DFT results

formula	symmetry	method	remark	result	experiment
PbBiO2Br (lead bismuth oxybromide)	P4/nmm	r²SCAN+rVV10	-	highest magnetic moment on any atom 0.08 μ_B; magnetization 0.01 T; unsigned degree of spin polarisation at E_F 62 %; energy gain of the FM state over the most stable alternative spin configuration 4.1 meV per magnetic atom	-
KMnGeO4	Pnma	r²SCAN+U+rVV10	-	highest magnetic moment on any atom 3.31 μ_B; magnetization 0.54 T; energy gain of the FM state over the most stable alternative spin configuration 2 meV per magnetic atom	-
RbCuCl2F	C2/c	r²SCAN	-	highest magnetic moment on any atom 0.68 μ_B; magnetization 0.00 T; energy gain of the FM state over the most stable alternative spin configuration -1 meV per magnetic atom	-
LiFe3O6	P-31m	r²SCAN+U	the magnetic order is undecided	highest magnetic moment on any atom 3.99 μ_B; magnetization 0.00 T; energy gain of the FM state over the most stable alternative spin configuration -37 meV per magnetic atom	-
GaV2O5	Cc	r²SCAN+U	-	highest magnetic moment on any atom 1.44 μ_B; magnetization 0.43 T; energy gain of the FM state over the most stable alternative spin configuration 3 meV per magnetic atom	-
Li2BN2	Immm	r²SCAN	-	highest magnetic moment on any atom 0.20 μ_B; magnetization 0.00 T; energy gain of the FM state over the most stable alternative spin configuration -37 meV per magnetic atom	-
VO (vanadium(II) oxide)	R-3m	r²SCAN+U	-	highest magnetic moment on any atom 2.18 μ_B; magnetization 0.00 T; energy gain of the FM state over the most stable alternative spin configuration -399.2 meV per magnetic atom	-
UPtSi	Cmcm	r²SCAN	-	highest magnetic moment on any atom 2.25 μ_B; magnetization 0.00 T; unsigned degree of spin polarisation at E_F 0.0 %; energy gain of the FM state over the most stable alternative spin configuration -14 meV per magnetic atom	UPtSi (alloy, Imma): ordered moment 1.3 μB (for U, 1.5 K, neutron powder diffraction)